Simulation summary

formula & space group & case & theory & result & experiment \\
\hline
4H-SnS$_2$ & - & temperature: 600, doping: 20 & r2SCAN meta-GGA & ratio of the best axis's power factor to that of a mix of grains, with electrons 1.38 & - \\
IrCd$_5$ & P$\bar{6}$2m, no. 189 & - & r2SCAN meta-GGA & volume 19 Å³ per atom & - \\
NdIrSi$_3$ & I4mm, no. 107 & - & r2SCAN meta-GGA & volume 18 Å³ per atom & - \\
K$_2$AuP & Cmcm, no. 63 & - & r2SCAN+rVV10 & volume 27 Å³ per atom & volume = 27.90 Å³/atom (diffraction) \\
maricite-type AgMgVO$_4$ & - & - & r2SCAN+rVV10 & calculated band gap 2.6 eV & - \\
ordered Cs$_{0.5}$K$_{0.5}$I & Fm$\bar{3}$m, no. 225 & - & r2SCAN+rVV10 & volume 43 Å³ per atom & - \\
A15 Mo$_3$Be & - & - & DFT (PBE) & density 8.70 g/cm³; energy above competing phases 117 meV/atom; cohesive energy 5.67 eV/atom; states at Fermi level 0.82 per eV per atom & density = 8.425 g/cm³ (X-ray density) \\
KI$_5$O$_{13}$ & C2, no. 5 & - & r2SCAN+rVV10 & volume 16 Å³ per atom & - \\
KCu$_3$S$_2$ & P$\bar{6}$m2, no. 187 & - & HSE06 hybrid DFT & energy of formation -0.6 eV per atom & - \\
Pd$_2$GaSb & Pmn2$_1$, no. 31 & wavelength: 633, thickness: 10 & r2SCAN meta-GGA & mean absorption of a small sphere in water from 700 to 1350 nm 5.0 μm² per μm³; mean ε2 of the transitions between bands from 800 to 2500 nm 31.2 & - \\
Pd$_2$CuAl$_3$ & P$\bar{3}$m1, no. 164 & - & r2SCAN meta-GGA & density 7.17 g/cm³; energy above competing phases 16 meV/atom; cohesive energy 4.50 eV/atom; states at Fermi level 0.21 per eV per atom & - \\
KHf$_3$N$_4$ & R$\bar{3}$m, no. 166 & - & r2SCAN meta-GGA & density 9.87 g/cm³; energy above competing phases 19 meV/atom; cohesive energy 6.55 eV/atom; states at Fermi level 0.15 per eV per atom & - \\